Y2ZnIn (space group Imm2) | HSE | density of electronic states g(E) within roughly 0.2 eV on either side of the Fermi level 0.543 states/eV per atom | average Fermi velocity 3.655 10⁵ m/s
AlNi2V (space group P4/mmm), (001)-plane biaxial strain: -1% | r²SCAN | density of electronic states g(E) within roughly 0.2 eV on either side of the Fermi level 0.887 states/eV per atom | average Fermi velocity 3.250 10⁵ m/s | E_strained − E_unstrained 0.865 meV per atom | half-trace of the in-plane stress tensor (compression negative) -1.570 GPa
CuAg (space group R-3m), uniaxial strain ε = +0.75% along [0001] | vdW-DF-cx | density of electronic states g(E) within roughly 0.2 eV on either side of the Fermi level 0.284 states/eV per atom | average Fermi velocity 12.28 10⁵ m/s | E_strained − E_unstrained 0.436 meV per atom | uniaxial stress σ (positive in tension) 1.339 GPa
Y2RuZnC (space group P4/mmm), +2% biaxial strain in the (100) plane, other dimensions held | HSE | density of electronic states g(E) within roughly 0.2 eV on either side of the Fermi level 0.225 states/eV per atom | E_strained − E_unstrained 16.26 meV per atom | half-trace of the in-plane stress tensor (compression negative) 6.548 GPa
InNiPtMg (space group F-43m), at 2 GPa | r²SCAN | density of electronic states g(E) within roughly 0.2 eV on either side of the Fermi level 0.494 states/eV per atom | average Fermi velocity 6.904 10⁵ m/s
GaRuLa3 (space group Fmmm), +4.5% [001]/[100] shear strain | SCAN+rVV10 | density of electronic states g(E) within roughly 0.2 eV on either side of the Fermi level 0.642 states/eV per atom
ordered YP0.2As0.8 (space group Immm) | MS-PBEl | density of electronic states g(E) within roughly 0.2 eV on either side of the Fermi level 0.088 states/eV per atom
TaGeAs (space group P4/nmm) | LDA | density of electronic states g(E) within roughly 0.2 eV on either side of the Fermi level 0.277 states/eV per atom
GaNi2Ti (space group P4/mmm) | MS1 | density of electronic states g(E) within roughly 0.2 eV on either side of the Fermi level 0.710 states/eV per atom | average Fermi velocity 3.180 10⁵ m/s
Lu2SiSe (space group R-3m) | GGA-PBEsol | density of electronic states g(E) within roughly 0.2 eV on either side of the Fermi level 0.251 states/eV per atom | average Fermi velocity 5.139 10⁵ m/s | shear modulus (VRH average) 45.54 GPa | Young's modulus (Voigt–Reuss–Hill average) 113.5 GPa | elastic stiffness c11 123.7 GPa | elastic stiffness c12 43.77 GPa
Co3WSi5 (space group I-4m2), biaxially strained by +1.6% in the (001) plane, cell otherwise fixed | HISS+SOC | density of electronic states g(E) within roughly 0.2 eV on either side of the Fermi level 0.204 states/eV per atom
BiYLa2Te2 (space group Imm2) | GGA-PBEsol | density of electronic states g(E) within roughly 0.2 eV on either side of the Fermi level 0.551 states/eV per atom | shear modulus (VRH average) 28.33 GPa | Young's modulus (Voigt–Reuss–Hill average) 73.56 GPa | isotropic Poisson ratio (VRH) 0.298 | speed of sound (longitudinal, polycrystalline) 3.700 km/s | transverse wave speed cT in a polycrystalline solid 1.985 km/s
titanium triselenide (space group Cmcm), at 1 GPa | rev-vdW-DF2 | density of electronic states g(E) within roughly 0.2 eV on either side of the Fermi level 0.255 states/eV per atom
TiV5C4 (space group P4/m) | GGA-PBEsol | density of electronic states g(E) within roughly 0.2 eV on either side of the Fermi level 0.521 states/eV per atom | shear modulus (VRH average) 186.8 GPa | Young's modulus (Voigt–Reuss–Hill average) 461.8 GPa | elastic stiffness c11 561.4 GPa | elastic stiffness c12 123.8 GPa | elastic stiffness c13 181.7 GPa
MoMnBa2O6 (space group P4/mmm) | r²SCAN | density of electronic states g(E) within roughly 0.2 eV on either side of the Fermi level 0.223 states/eV per atom | maximum atom-resolved spin moment 3.682 μB; vs experiment: MoMnBa2O6 (cubic rock-salt-ordered double perovskite, Fm-3m): ordered moment 4.04 μB (powder, for Mn, neutron diffraction)
K2TaBiSe6 (space group R3) | LDA (remark: doubtful: the cells may differ in a second way, such as a distortion that only some of them made, so their differences needn't come from the stated change) | density of electronic states g(E) within roughly 0.2 eV on either side of the Fermi level 0.603 states/eV per atom